Computed values

In experiments on bulk LiMgN (alloy, Fm-3m), the band gap is 3.2 eV (photoacoustic spectroscopy). We ran DFT-PBEsol on tetragonal LiMgN (101) (space group #131) (film thickness 5.8 Å) and found that its theoretical band gap is 1.12 eV.
We ran revTPSS on monoclinic TaWO$_3$ (space group #8) and found that its theoretical band gap is 0.00 eV.
Measurements on bulk MgO (rock-salt, Fm-3m) find a band gap of 7.8 eV (approximate). When wurtzite MgO (10$\bar{1}$0) (film thickness 11.4 Å) is calculated with DFT-HSE06, the theoretical band gap is 4.36 eV.
When bulk ZrGe (Pnma) is measured, the band gap is 0 eV (metallic, no gap). When FeB-type ZrGe (100) (film thickness 3.5 Å) is calculated with DFT-PBEsol, the theoretical band gap is 0.00 eV.
We ran PBE0+D3(BJ) on trigonal ordered Hg$_{0.5}$Zn$_{0.5}$O (11$\bar{2}$0) (space group #156) (film thickness 6.8 Å) and found that its theoretical band gap is 3.08 eV.
When trigonal PtCuAl$_3$ (11$\bar{2}$0) (space group #156) (film thickness 4.2 Å) is calculated with DFT-PBE, the theoretical band gap is 0.00 eV.
Measurements on AlN (P63mc) find a band gap of 6.2 eV (wurtzite, 298 K). We ran r2SCAN+D3(BJ) on AlN and found that its theoretical band gap is 5.08 eV.
When orthorhombic FeCoB$_2$ (100) (space group #31) (film thickness 6.0 Å) is calculated with WC, the theoretical band gap is 0.00 eV.